DFT results

Task: estimate the WC result for cubic silver(I) oxide.
Answer: volume 17.7 Å³ per atom
In the lab, it shows a volume of 17.98 Å³/atom (diffraction).

Q: What does DFT (PBEsol) give for trigonal Al3Pt2 (P-3m1, #164)?
A: The density of states within about 0.2 eV of the Fermi level is 0.173 states/eV per atom.

Task: estimate the DFT (PBEsol) result for Pb incorporated on the In sublattice (Pb_In) (site 2 of 2) in rhombohedral ordered InGa0.5Al0.5O3 (R3, #146) (1 in 8).
Answer: largest spin moment on one atom 0.205 μB

Task: estimate the vdW-DF-cx result for trigonal GaBNSb (P3m1, #156) (remark: doubtful: it includes the strain energy of another functional's geometry).
Answer: energy of formation -0.02 eV per atom

Task: estimate the DFT (r2SCAN) result for Bi substituting for Zn in MgZn2Te3 (Imm2) (1 in 10).
Answer: net spin moment of the cell 1 μB and largest spin moment on one atom 0.314 μB

Q: What does PBEsol+D3 give for trigonal Al2NP(11-20) surface (P3m1, #156) (3.5 Å film)?
A: The calculated smallest direct gap is 2.668 eV.

Q: What does PET-OMat-S (machine-learned potential) give for α-trititanium pentoxide(001) surface (14.9 Å film)?
A: The surface energy is 0.97 J/m².

Task: estimate the DFT (PBEsol) result for Cl substituting for N (site 1 of 3) in Hf3Zr2N5 (R-3m) (6.67% Cl).
Answer: density of states within about 0.4 eV of the Fermi level 0.332 states/eV per atom

Q: What does MACE-MPA-0 (machine-learned potential) give for antifluorite sodium telluride?
A: The volume is 32.4 Å³ per atom.
In the lab, it shows a volume of 32.60 Å³/atom (diffraction).

Q: What does BLYP give for VRu2IrO8 (Pm) (remark: doubtful: it includes the strain energy of another functional's geometry)?
A: The energy of mixing from Ru3IrO8 and V3IrO8 in the P2/m structure is 10.82 meV/atom.

Q: What does DFT (PBEsol) give for hexagonal VTa2N3(10-11) surface (P-62m, #189) (4.8 Å film)?
A: The mean distance to the nearest neighbour is 1.948 Å, the distance between the film's outermost nuclei is 4.034 Å and the shortest distance between two atoms is 1.895 Å.

Q: What does DFT (PBE) give for Mg4PdZn (C2/m)?
A: The volume is 18.7 Å³ per atom.